Simulation summary

scandium plutonium bromide (Sc2PuBr6) [#12] was studied in HSE06, where its calculated lowest direct bandgap equals 0.63 eV. Within HSE06, Na7In3Se8 [P-1] is found to have a calculated lowest direct bandgap of 2.10 eV and a calculated energy gap including spin-orbit interaction of 2.04 eV. Within HSE06, Cs2TcClF5 [#107] is found to have a calculated lowest direct bandgap of 4.24 eV. Within HSE06, Cs2VI5 [Fmm2] is found to have a calculated lowest direct bandgap of 1.95 eV and a calculated energy gap including spin-orbit interaction of 1.87 eV. Within HSE06, barium nickel indium oxide (BaNi2In8O15) [#36] is found to have a calculated lowest direct bandgap of 2.80 eV. Within HSE06, NaZnSbS3 [P21/m] is found to have a calculated lowest direct bandgap of 2.70 eV, a calculated energy gap including spin-orbit interaction of 2.37 eV and a calculated direct band gap with SOC of 2.64 eV. NiInZrS3 [P-1] was studied in HSE06, where its calculated lowest direct bandgap equals 1.00 eV. Cs2LiFe3F12 [R-3m] was studied in HSE06, where its calculated lowest direct bandgap equals 4.46 eV. C7H9NO2 [#2] was studied in HSE06, where its calculated lowest direct bandgap equals 4.77 eV and its calculated energy gap including spin-orbit interaction equals 4.77 eV. sodium strontium chloride (Na6SrCl8) [#225] was studied in HSE06, where its calculated lowest direct bandgap equals 6.59 eV and its calculated energy gap including spin-orbit interaction equals 6.55 eV. Within HSE06, ordered Sn0.125Ge0.875 [#215] is found to have a calculated lowest direct bandgap of 0.13 eV and a calculated energy gap including spin-orbit interaction of 0.00 eV. Measurements on Sn0.125Ge0.875 (alloy, Fd-3m) find a band gap of 0.44 eV (film, 295 K, micro-photoluminescence peak of the direct band-edge emission) and a band gap of 0.46 eV (film, 295 K, photoluminescence peak). tantalum vanadium oxide (TaVO4) [#12] was studied in HSE06, where its calculated lowest direct bandgap equals 3.16 eV and its calculated energy gap including spin-orbit interaction equals 3.13 eV. cesium uranium sulfide (Cs4US4) [#121] was studied in HSE06, where its calculated lowest direct bandgap equals 2.97 eV. Within r2SCAN+rVV10, C16H16ClNO2 [P-1] is found to have a calculated lowest direct bandgap of 2.81 eV. samarium indium sulfide (Sm3InS6) [#58] was studied in HSE06 (remark: 4f levels left out), where its calculated lowest direct bandgap equals 1.75 eV. Within HSE06, lead technetium bromide (PbTcBr6) [#12] is found to have a calculated lowest direct bandgap of 2.37 eV. C6H8AuN3 [#12] was studied in HSE06, where its calculated lowest direct bandgap equals 2.42 eV, its calculated energy gap including spin-orbit interaction equals 2.24 eV and its calculated direct band gap with SOC equals 2.24 eV. Within r2SCAN+U, rubidium potassium plutonium oxide (Rb3K2PuO6) [#12] is found to have a calculated lowest direct bandgap of 2.52 eV and a calculated energy gap including spin-orbit interaction of 1.95 eV. ordered ZnI0.5Br1.5 [#25] was studied in HSE06, where its calculated lowest direct bandgap equals 3.29 eV, its calculated energy gap including spin-orbit interaction equals 2.96 eV and its calculated direct band gap with SOC equals 3.13 eV. Within HSE06, zinc hexafluorotitanate [#148] is found to have a calculated lowest direct bandgap of 6.58 eV and a calculated energy gap including spin-orbit interaction of 6.54 eV. C6H9N5Pd [#2] was studied in r2SCAN+rVV10, where its calculated lowest direct bandgap equals 3.41 eV. LiFePtO4 [Imma] was studied in HSE06, where its calculated lowest direct bandgap equals 2.72 eV and its calculated energy gap including spin-orbit interaction equals 2.75 eV. Within HSE06, barium nickel protactinium sulfide (BaNiPaS3) [#63] is found to have a calculated lowest direct bandgap of 0.59 eV. ordered Ge0.75Si0.25O2 [#154] was studied in HSE06, where its calculated lowest direct bandgap equals 5.88 eV and its calculated energy gap including spin-orbit interaction equals 5.85 eV. Within HSE06, strontium gallium oxide (Sr3Ga4O9) [#2] is found to have a calculated lowest direct bandgap of 4.69 eV and a calculated energy gap including spin-orbit interaction of 4.64 eV. Ca2PbGeCl8 [#10] was studied in r2SCAN+rVV10, where its calculated lowest direct bandgap equals 3.51 eV and its calculated energy gap including spin-orbit interaction equals 3.15 eV. Within HSE06, Ba3MnFe2O8 [P-3m1] is found to have a calculated lowest direct bandgap of 2.60 eV. Within HSE06, strontium cobalt fluoride (SrCoF5) [#15] is found to have a calculated lowest direct bandgap of 4.37 eV. Ti2Ru3Sb2 [R3m] was studied in GW (G0W0@r2SCAN), where its calculated lowest direct bandgap equals 1.09 eV, its Z_VBM equals 0.74, its quasiparticle renormalization factor Z at the CBM equals 0.70, its calculated energy gap including spin-orbit interaction equals 0.71 eV and its calculated direct band gap with SOC equals 1.07 eV. chlorine monofluoride [#14] was studied in r2SCAN+rVV10, where its calculated lowest direct bandgap equals 2.39 eV. Within HSE06, TbTeI [#59] (remark: 4f levels left out) is found to have a calculated lowest direct bandgap of 2.03 eV, a calculated energy gap including spin-orbit interaction of 1.75 eV and a calculated direct band gap with SOC of 1.78 eV. Within HSE06, C14H8Cl4K2O5 [#15] is found to have a calculated lowest direct bandgap of 4.82 eV and a calculated energy gap including spin-orbit interaction of 4.65 eV.